CeS (Fm-3m) by rVV10 -> cell length a 5.769 angstrom [expt.: a = 5.78 Å (NaCl type)]
hexagonal close-packed thallium by r²SCAN -> isotropic shear modulus 5.73 GPa, orientation-averaged Young's modulus 16.2 GPa, orientation-averaged Poisson's ratio 0.417, stiffness matrix element C11 37.1 GPa, stiffness matrix element C12 30.6 GPa, stiffness matrix element C13 26.8 GPa [expt.: shear modulus = 2.67 GPa, Young's modulus = 7.9 GPa (293 K, low reliability), Poisson's ratio = 0.45 (polycrystal, 295 K), C11 = 40.8 GPa (single crystal, 300 K, ultrasonic pulse-echo), C12 = 35.4 GPa (hexagonal, single crystal, 298 K, adiabatic), C13 = 29.9 GPa (α-Tl, hcp)]
body-centered cubic potassium by r2SCAN+D4 -> volume per atom 75.5 A^3/atom [expt.: volume = 75.62 Å³/atom (diffraction)]
Ag2In2GeSe6 (Cc, no. 9), structure from r2SCAN with the rVV10 vdW correction by evGW0 -> computed minimum vertical gap between the valence and conduction bands 1.62 eV [expt.: optical gap = 1.59 eV (single crystal, 200 K)]